DFT results

Within GGA-PBE, TaCoCr (space group P3m1, #156) is found to have a density of electronic states g(E) within roughly 0.2 eV on either side of the Fermi level of 0.880 states/eV per atom, an average Fermi velocity of 2.727 10⁵ m/s, a spin polarization around the Fermi energy of -10.46 % and a highest spin magnetic moment among all atomic sites of 1.738 Bohr magnetons.

Pb2CGe (space group P-4m2, #115) was studied in PET-OMAD-S (machine-learned potential), where its min. optical phonon freq. at Γ (imag. as negative) equals 50.33 1/cm.

InAuAl2P4 (space group Pmm2) (on the lattice of InGaAl2P4) was studied in GGA-PBEsol, where its mean NN distance equals 2.383 Å and its mean distance d_avg of the 4 nearest atoms from the Au site equals 2.392 Å.

PbFCl-type CaFI was studied in GGA-PBE, where its atomic volume equals 26.7 A^3/atom.

Ru2Co3Ni3 (space group P-4m2, #115) was studied in SevenNet-l3i5 (machine-learned potential), where its C44 equals 149.4 GPa.

Within GGA-PBEsol, TiSiO4 (space group F-43m, #216) (at 6 GPa) is found to have a min. optical phonon freq. at Γ (imag. as negative) of -135.1 1/cm, a mean high-frequency relative permittivity of 2.569, a static refractive index n(0) averaged over directions of 1.603 and a ne − no of 0.000.

Te2P2O9 (space group Cc, #9) (+1.5% uniaxial strain along [100], other dimensions held) was studied in GGA-PBEsol, where its directionally averaged hole effective mass (harmonic mean) equals 2.329 m_e, its strain energy per atom equals 1.138 meV atom⁻¹ and its uniaxial stress σ (positive in tension) equals 2.135 GPa.

Within GGA-PBEsol, PtCu (space group P4mm, #99) is found to have a density of electronic states g(E) within roughly 0.2 eV on either side of the Fermi level of 0.750 states/eV per atom.

Within GGA-PBE, NaLaHf2O6 (space group P4/mmm, #123) is found to have a compression modulus of 168 GPa.

Within PET-OMat-S (machine-learned potential), PbSnSSe (space group P4/mmm) (+2% uniaxial strain along [110], other dimensions held) is found to have a min. optical phonon freq. at Γ (imag. as negative) of -115.6 1/cm.

TaCoW2 (space group F-43m, #216) was studied in SevenNet-0 (machine-learned potential) (remark: not the ground state), where its compression modulus equals 284 GPa.

Within r²SCAN, Sc2InN3 (space group P-3m1) (+2% uniaxial strain along [0001], other dimensions held) is found to have a mean NN distance of 2.275 Å, a shortest Sc–X distance (X in the first shell) of 2.258 Å and a distance from Sc to its farthest first-shell neighbor of 2.286 Å.

Within GGA-PBEsol, BiGa2N3 (space group Cm) is found to have an atomic volume of 13.6 A^3/atom.

Within GGA-PBE, an isolated sheet of CoNbS4 is found to have a lattice constant a of 3.365 Å, a unit-cell edge length b of 5.382 Å, a mean NN distance of 2.330 Å, a thickness between the outermost atoms of 3.063 Å, a shortest S–X distance (X in the first shell) of 2.304 Å and a distance from S to its farthest first-shell neighbor of 2.462 Å.

YInF6 (space group P4/mmm, #123) (+0.75% biaxial strain in the (110) plane) was studied in r²SCAN (remark: doubtful), where its directionally averaged hole effective mass (harmonic mean) equals 3.564 m_e.

Experimentally, Ga2Se2Te (I41md) has a volume of 28.26 Å³/atom (diffraction). Ga2Se2Te (space group R-3m, #166) was studied in LDA, where its atomic volume equals 22.4 A^3/atom.

Experiment gives NaOH (alpha, orthorhombic, Cmcm) a = 3.404 Å (300 K, Cmcm setting, synchrotron powder X-ray diffraction, on the paper's own axes). Experiment gives unstrained NaOH (Cmcm) a density of 2.03 g/cm³. Within r²SCAN, orthorhombic NaOH (+3% biaxial strain in the (001) plane) is found to have a lattice constant a of 3.471 Å, a unit-cell edge length b of 11.28 Å, a lattice constant c of 3.331 Å, a volumetric mass density of 2.037 g/cm^3, a mean NN distance of 1.407 Å and a distance from Na to its farthest first-shell neighbor of 2.950 Å.

Within LDA, AuAg3 (space group Cmmm, #65) is found to have a distance from Au to its farthest first-shell neighbor of 2.842 Å.

Within LDA, an isolated sheet of ordered In0.5Ga0.5Se (+2% uniaxial strain along a shortest lattice vector) (remark: doubtful) is found to have an electron affinity χ of 4.62 eV.

Within GGA-PBE, Na3BiO4 (space group Cmmm, #65) (-2.4% biaxial strain in the (001) plane) (remark: doubtful: the result may have an error that comes from the set-up or the analysis) is found to have a min. optical phonon freq. at Γ (imag. as negative) of -219.4 1/cm.

YLu3Ni4Sb4 (space group P-43m, #215) was studied in optB88-vdW, where its computed Eg equals 0.27 eV.

Experimentally, unstrained ZnSiO3 (C2/c) has a volume of 11.05 Å³/atom (diffraction). ZnSiO3 (space group Cm) (-2% uniaxial strain along [001]) was studied in rigid-ion Morse (force field), where its atomic volume equals 10.0 A^3/atom.

Li12Mn4SO11 (space group Amm2) (+1% biaxial strain in the (010) plane) was studied in GGA-PBEsol (remark: not the ground state; doubtful: the k-mesh, or the interpolation on it, may be too coarse), where its magnetization M equals 0.56 μB per atom.

Mg2GaVP4 (space group I-4, #82) (-1% biaxial strain in the (100) plane) was studied in GGA-PBEsol (remark: without LO-TO splitting), where its highest Γ-point phonon frequency equals 422 1/cm.